First-principles data

Nb2SC MAX phase in P63/mmc, P substituting for C, 1 in 8; WC; density of states within about 0.4 eV of the Fermi level: 0.488 states/eV per atom
B2AsSb in R3m; r2SCAN (remark: doubtful: it includes the strain energy of another functional's geometry); energy of formation: 0.18 eV/atom
CoFe in Cmme, (010) face, 4.0 Å film; revPBE; net moment: 2.32 μB/atom
MnZnTe2, slab cut parallel to the (10-10) plane, about 11 Å thick; PW91; density of states within about 0.2 eV of the Fermi level: 0.407 states/eV per atom; spin polarisation near the Fermi level: 3.59 %; largest spin moment on one atom: 4.049 μB
SrCaPBr in P4/mmm, (110) surface, 6.1 Å film; revPBE+D3; theoretical band gap: 1.04 eV
ZrO2 in P42/nmc, (100) surface, 5.4 Å film; PBE; surface energy: 1.57 J/m2; vs lab value: ZrO2 (tetragonal, P42/nmc): mean surface energy = 0.9 J/m² (powder, nanostructure, surface enthalpy, nanocrystalline, area from XRD crystallite size, oxide melt solution calorimetry)
FePTe3 in C2/m, sheet, 2 layers; rev-vdW-DF2 (remark: doubtful: the average over energy may be far from the value at the Fermi level itself, and can even change the other way); density of states within about 0.2 eV of the Fermi level: 0.459 states/eV per atom
C15 Au2Bi, neutral antisite Au on the Bi sublattice (Au(Bi)), 24-atom cell; PBE; mean outward shift of the defect site's first shell of neighbours: -0.054 Å; largest shift of a host atom: 0.124 Å
InGa2Al3As4P2 in P1; PET-OMAD-S (machine-learned potential); bulk modulus: 68 GPa
WSeTe in R3m, isolated sheet, 2 layers; LDA (remark: doubtful); electron affinity: 3.32 eV
NbTi3Si4 in Pmmm, under +1% of biaxial strain in the (001) plane (on the ordered crystal's own axes); PBEsol; density of states within about 0.4 eV of the Fermi level: 0.610 states/eV per atom
ordered MoS0.5SeTe0.5 in P3m1, Sb on the Te site (Sb(Te)), under +1.6% of biaxial strain in the (0001) plane, 1 in 4; PBE+D3(BJ); lattice constant a: 3.349 Å; lattice constant c: 12.68 Å; mean distance from the doped site to its 3 nearest neighbours: 2.778 Å; change in volume per atom: -0.312 %
Cu2AlGaSe4 in I-4, Sb substituting for Se, 1 in 16; PET-OMat-S (machine-learned potential); substitution energy: 1.68 eV
Cd3STe2 in I-4m2, (100) face, 9.1 Å film; HSE06@PBE; theoretical band gap: 1.82 eV
VWN2 in Imm2; LDA; theoretical band gap: 0.00 eV
FeNbSe4 in Cm, isolated sheet, 1 layer; PBE+D3(BJ); work function: 4.71 eV
IrRh2 in P-3m1; MACE-MPA-0 (machine-learned potential); energy of formation: -0.01 eV/atom
Mg2AsCl in P3m1, Se on the Cl site (Se(Cl)), under -1.2% of biaxial strain in the (0001) plane (on the ordered crystal's own axes), 25% Se; PBEsol; lattice constant a: 3.984 Å; lattice constant c: 6.668 Å; mean distance from the doped site to its nearest neighbour: 2.505 Å; change in volume per atom: 2.012 %
YAl3O6 in C2/m, neutral O vacancy (next to 4 Al), 30-atom cell; PBEsol; theoretical widest gap near the Fermi level: 2.948 eV; theoretical gap between filled and empty levels: 2.948 eV
Cs2PtI6 in Fm-3m; PBE+SOC; theoretical band gap: 0.30 eV; vs lab value: band gap = 1.3 eV (powder, experimental gap)
ordered Mg0.25Zn0.75O in P3m1, (11-20) face, 4.9 Å film; HSE06@PBE; theoretical band gap: 3.58 eV; vs lab value: Mg0.25Zn0.75O (alloy, P63mc): band gap = 3.83 eV (film, optical absorption)
ZrGeSb in P4/nmm; PBEsol; volume: 20.5 Å³/atom
B2 PdCu, (110) face, 6.3 Å film; r2SCAN (remark: doubtful); density of states within about 0.2 eV of the Fermi level: 0.672 states/eV per atom
MnP-type NiGe, As on the Ge site (As(Ge)), 1 in 16; PBE; substitution energy: 0.09 eV
NbMo3S8 in Pmm2, neutral S monovacancy (V(S)) (site 2 of 4), 24-atom cell; GFN1-xTB (tight binding) (remark: doubtful: it relaxed to a cell whose proportions differ from the given one's by over 8%); density of states within about 0.4 eV of the Fermi level: 0.414 states/eV per atom
ordered W0.25Mo0.75Se2 in Pmm2, neutral Se monovacancy (V(Se)) (site 4 of 4), 24-atom cell; HSE06@PBE; theoretical widest gap near the Fermi level: 1.039 eV; theoretical gap between filled and empty levels: 1.039 eV
ordered Sn0.4Si0.6 in C2/m, Sb on the Sn site (Sb(Sn)) (next to 1 Si and 3 Sn), 1 in 12; PET-MAD-S 1.6 (machine-learned potential); substitution energy: 0.07 eV
zinc-blende TiC in F-43m, (110) face, 11.6 Å film; PBEsol; ionization energy: 3.52 eV
Ga2AlAs3 in P3m1, (11-20) face, 8.0 Å film; PBE+D3; theoretical smallest direct gap: 1.455 eV
Mn2NiSi in I-4m2, (100) face, 5.4 Å film; PW91; work function: 4.51 eV
AgInS2 in P3m1, Ti substituting for In, 1 in 9; PBEsol; lattice constant a: 4.071 Å; lattice constant c: 6.639 Å; mean distance from the doped site to its 4 nearest neighbours: 2.328 Å; change in volume per atom: -1.227 %
Sr2CuO3 in Immm, (100) face, 5.3 Å film; BLYP (remark: doubtful: it includes the strain energy of another functional's geometry); surface energy: 1.60 J/m2